Computed values

With r2SCAN, we obtain for the (102) orthorhombic Ca3PbSe4 surface [Pmmm] an E_surf of 0.4 J/m².

Calculations on tetragonal ZnBe3Te4 [I-42m] with r2SCAN yield an E_f of -0.5 eV/atom.

With r2SCAN, we obtain for rhombohedral bismuth scandate (BiScO3) [R3c] an optical dielectric constant of 5.44, a lowest optical phonon frequency at Γ of 76 cm-1 and a wavenumber of the highest vibrational mode at the Brillouin zone center with TO–LO splitting of 668 cm-1.

With Boltzmann equation in r²SCAN+rVV10, we obtain for Gd2SnI2 [P-3m1] (remark: without scattering by spins) a lattice thermal conductivity anisotropy κ_max/κ_min at room temperature (dispersion-corrected r2SCAN) of 7.2, a lowest principal lattice thermal conductivity at room temperature from the phonon Boltzmann equation with r2SCAN force constants of 0.70 W/(m K) and a direction-averaged lattice contribution to the thermal conductivity at room temperature from Boltzmann transport theory at the r2SCAN level of 3.58 W/(m K).

Calculations on CuMnVO4 [Cmcm] with r2SCAN yield a magnetic moment per atom of 0.0 μ_B/atom.

With r2SCAN, we obtain for famatinite-type Cu3AsSe4 a resistivity ρ at 300 K of 70 μΩ-cm.

In the lab, ZrO2 (phase not stated) shows a thermal conductivity of 2.1 W/(m K) (ceramic, 298 K) and a thermal conductivity of 2 W/(m K) (273 to 1473 K). Calculations on rutile-type ZrO2 [P42/mnm] with r2SCAN yield an aa component of the lattice thermal conductivity tensor at room temperature (BTE with r2SCAN force constants) of 16.18 W/(m K), a lattice thermal cond. κ_latt ∥ b (T = 300 K, r2SCAN, Boltzmann eq.) of 16.18 W/(m K), a lattice thermal conductivity along the c axis at room temperature (BTE, r2SCAN) of 23.40 W/(m K), a phonon MFP at 50% of cumulative κ_L at room temperature from the Boltzmann transport equation with r2SCAN of 32.5 nm, an average lattice thermal conductivity κ_L at room temperature without isotope scattering (Boltzmann transport equation, r2SCAN) of 18.86 W/(m K) and a four-phonon scattering fraction for heat-carrying modes at room temperature from the Boltzmann transport equation with r2SCAN of 6.1 %.

Calculations on orthorhombic NaZn2Al4 [Cmmm] with r2SCAN yield an E_f of 0.0 eV/atom.

Calculations on tetragonal terbium chromate(V) (TbCrO4) [I41/a] with r²SCAN+U yield an E_f of -2.8 eV/atom.

Calculations on Ca4YO(BO3)3 [Cm] with r2SCAN yield an E_f of -3.2 eV/atom.

With r²SCAN+rVV10, we obtain for the (010) surface of Rb2HfS4 [Pbca] an ionization potential (IP) of 4.5 eV.

Calculations on orthorhombic cadmium metaniobate (CdNb2O6) [Pbcn] with Boltzmann equation in r²SCAN yield an off-diagonal share of the lattice thermal conductivity at room temperature from r2SCAN Boltzmann transport of 13.36 %, a max/min LTC anisotropy at room temperature (DFT-r2SCAN + BTE) of 1.79, a lowest principal lattice thermal conductivity at room temperature from the phonon Boltzmann equation with r2SCAN force constants of 3.08 W/(m K), a mean fractional phonon linewidth at room temperature from r²SCAN Boltzmann transport calculations of 2.18 % and a r2SCAN direction-averaged lattice thermal conductivity κ_L at room temperature of 4.13 W/(m K).

With r2SCAN, we obtain for the (121) orthorhombic ScCrC2 surface [Pmmn] an E_surf of 1.9 J/m².

Experimentally, SnSe2 (P-3m1) has a volume of 25.74 Å³/atom (diffraction). Calculations on orthorhombic tin diselenide (SnSe2) [Fdd2] with HSE06+D3 yield a V/N of 32 Å³/atom.

With r2SCAN, we obtain for orthorhombic perovskite strontium plumbate a magnetic moment per atom of 0.0 μ_B/atom.

Calculations on tetragonal zinc aluminum telluride (ZnAl2Te4) [I-4] (temperature: 300, grain: 20) with Boltzmann equation in PET-MAD, on a structure that the potential relaxed and DFT didn't yield an average lattice thermal conductivity at room temperature for a grain size of 20 nm (BTE, machine-learning potential) of 1.64 W/(m K).